Simulation summary

hexagonal YAlO3 (space group P6_3/mmc) by r2SCAN → formation enthalpy -3.52 eV/atom; vs measured: YAlO3 (perovskite, Pnma): formation enthalpy = -1813.4 kJ/mol (298 K)
hexagonal Bi2Ge3O9 (space group P6_3/m) by B3LYP → formation enthalpy -1.59 eV/atom
kagome Fe3Sn2 (space group R-3m) by r2SCAN → formation enthalpy 0.07 eV/atom
tetragonal perovskite PbTiO3 by optB88-vdW → formation enthalpy -2.57 eV/atom; vs measured: formation enthalpy = -1198.7 kJ/mol (macedonite, 298.15 K)
lacunar spinel GaV4Se8 (space group F-43m) by rVV10 → formation enthalpy -0.69 eV/atom
monoclinic H3PO4 (space group P2_1/c) by LDA → formation enthalpy -1.84 eV/atom; vs measured: formation enthalpy = -1279 kJ/mol (single crystal, 298.15 K, relative to white phosphorus)
α-LiZnPO4 by r2SCAN → formation enthalpy -2.33 eV/atom
monoclinic Cu2SnS3 by r²SCAN0 → formation enthalpy -0.51 eV/atom; vs measured: formation enthalpy = -264 kJ/mol (from its formation enthalpy from sulphides)
scheelite-type BaWO4 by r2SCAN → formation enthalpy -2.84 eV/atom; vs measured: formation enthalpy = -407.7 kcal/mol (298 K)
half-Heusler HfPdSn by r2SCAN → formation enthalpy -0.78 eV/atom
LiFePO4 (space group Pnma) by optB88-vdW → formation enthalpy -2.12 eV/atom; vs measured: formation enthalpy = -1616 kJ/mol (triphylite, 298 K)
karrooite (MgTi2O5) (space group Cmcm) by vdW-DF-cx → formation enthalpy -3.12 eV/atom; vs measured: formation enthalpy = -2509.3 kJ/mol (298 K, solution calorimetry)
tetragonal Mn2B by r²SCAN0 → formation enthalpy 0.24 eV/atom; vs measured: formation enthalpy = -91.6 kJ/mol (tetragonal, 298 K)
CeB6 (space group Pm-3m) by BLYP → formation enthalpy -0.54 eV/atom; vs measured: formation enthalpy = -81 kcal/mol (298 K)
rhombohedral NaBO2 (space group R-3c) by r2SCAN → formation enthalpy -2.44 eV/atom; vs measured: formation enthalpy = -977 kJ/mol (298 K)
cubic PdIn (space group Pm-3m) by optB86b-vdW → formation enthalpy -0.50 eV/atom; vs measured: formation enthalpy = -122.8 kJ/mol (powder, 320 K, liquid-tin solution calorimetry)
hexagonal Na3Sb by HSE06 → formation enthalpy -0.51 eV/atom; vs measured: formation enthalpy = -47.2 kcal/mol (Na3Bi type, 298 K)
rhombohedral KIO3 by RPBE (remark: it relaxed far from the starting structure) → formation enthalpy -0.79 eV/atom; vs measured: KIO3 (P1): formation enthalpy = -508.2 kJ/mol (298 K)
orthorhombic SmBiW2O9 (space group Pnma) by optB86b-vdW → formation enthalpy -2.46 eV/atom
cubic HoPt3 (space group Pm-3m) by vdW-DF-cx → formation enthalpy -1.07 eV/atom
Cr3Ir (space group Pm-3n) by r²SCANh → formation enthalpy 0.05 eV/atom
skutterudite IrAs3 by BEEF-vdW → formation enthalpy -0.34 eV/atom
PbTaSe2 (space group P-6m2) by SCAN → formation enthalpy -0.69 eV/atom
cubic Au2HfAl (space group Fm-3m) by r²SCAN+D4 → formation enthalpy -0.52 eV/atom